NaLiZn3Te4 [P-43m], superlattice period 1 + 1 / PET-OMAD-S (machine-learned potential) / bulk modulus B_0 36 GPa
cubic BaF2 [Fm-3m] / PBE / mean atomic volume 20.5 Å³/atom; vs expt.: volume = 19.86 Å³/atom (diffraction)
BaSrMn2O6 [P-6m2], superlattice period 1 + 1 / r2SCAN / ΔH_f -2.59 eV per atom
MgFeS2O8 [C2/m], superlattice period 1 + 1 / PBEsol / largest single-site spin moment (m_max) 3.503 μ_B